hcp Y (space group P63/mmc), +1.5% biaxial strain in the (11-20) plane by PBEsol -> volume 32 A^3/atom; vs measured: unstrained Y (P63/mmc): volume 33.01 Å³/atom (diffraction)
hexagonal titanium diboride by PBEsol -> volume 8 A^3/atom; vs measured: volume 8.55 Å³/atom (diffraction)
InGaAlSb3 (space group No. 44) by PBEsol -> volume 31 A^3/atom
B4As3N (space group P-43m) by LDA -> volume 11 A^3/atom
Ti2CAl MAX phase (space group No. 194) by PET-MAD-S 1.6 (machine-learned potential) -> volume 14 A^3/atom
L21 ZrNi2Al by r2SCAN -> volume 14 A^3/atom
CuAl3 (space group No. 139) by r2SCAN -> volume 15 A^3/atom
CsCl-type MgAu by r2SCAN -> volume 18 A^3/atom; vs measured: volume 17.31 Å³/atom (diffraction)
D022 titanium trialuminide (space group No. 139) by PBEsol -> volume 16 A^3/atom
zinc-blende gallium phosphide (space group No. 216) by GFN1-xTB (tight binding) -> volume 23 A^3/atom; vs measured: volume 20.24 Å³/atom (diffraction)
alpha-quartz silica, -1% biaxial strain in the (0001) plane by PET-OMat-S (machine-learned potential) -> volume 13 A^3/atom; vs measured: unstrained SiO2 (P3121): volume 12.58 Å³/atom (diffraction)
PtHg2 (space group No. 123) by PET-OMAD-S (machine-learned potential) -> volume 22 A^3/atom; vs measured: volume 21.33 Å³/atom (diffraction)